Calculated properties

Al2PAs in P-4m2, -2.4% biaxial strain in the (001) plane by HSE06@PBE -> theoretical lowest direct bandgap 2.213 eV
monoclinic Ag2CO3, strained +1.2% in shear between [100] and [010] by HSE06@PBE -> theoretical lowest direct bandgap 2.585 eV
CaMgAsI in Pmm2, orthorhombic by HSE06 -> theoretical lowest direct bandgap 2.085 eV
MgCdTe2 in P-4m2, tetragonal by r2SCAN+rVV10 -> theoretical lowest direct bandgap 1.998 eV
MgZn2O3 in Cmc21, orthorhombic, +2% biaxial strain parallel to (010) by PBE -> theoretical lowest direct bandgap 1.407 eV; vs measured: MgZn2O3 (alloy, P63mc): band gap 3.99 eV (film, optical transmission)
ilmenite-type ZnSnO3 in R-3 by HSE06@PBE -> theoretical lowest direct bandgap 3.371 eV; vs measured: band gap 3.7 eV (powder, optical absorption)
CaCdF4 in R-3m, rhombohedral by GLLB-SC -> theoretical lowest direct bandgap 8.084 eV
Pb2ZrSnO6 in Amm2, at 6 GPa by PBE0@PBE -> theoretical lowest direct bandgap 4.601 eV
CsPbCl3 in I4/mcm, tetragonal by HSE06@PBE -> theoretical lowest direct bandgap 3.050 eV
KScHf2O6 in Amm2, orthorhombic by HSE06 -> theoretical lowest direct bandgap 5.638 eV
wurtzite GaAs, -2% biaxial strain parallel to (10-10) by HSE06@PBE -> theoretical lowest direct bandgap 1.166 eV; vs measured: unstrained GaAs (cubic, F-43m): band gap 1.4 eV (298 K)
β-Cu2HgI4 in I-42m by HSE06 -> theoretical lowest direct bandgap 1.696 eV; vs measured: Cu2HgI4 (I-42m): band gap 1.96 eV (film, optical measurement)
B6P5N in Cm, monoclinic, strained +4.5% in shear between [100] and [010] by HSE06@PBE -> theoretical lowest direct bandgap 2.685 eV
PbSrTi2O6 in P4mm, tetragonal, with the lattice vectors of BaSrTi2O6 by PBEsol -> theoretical lowest direct bandgap 2.385 eV
cubic double perovskite Sr2ZnMoO6, (110) biaxial strain, ε∥ = -3%, ε⊥ = 0 by HSE06@PBE -> theoretical lowest direct bandgap 4.198 eV
TiO2 in I41/amd, tetragonal, with the lattice vectors of HfO2 by HSE06 -> theoretical lowest direct bandgap 3.455 eV; vs measured: unstrained TiO2 (anatase, I41/amd): smallest direct gap 3.98 eV (experiment quoted from earlier work)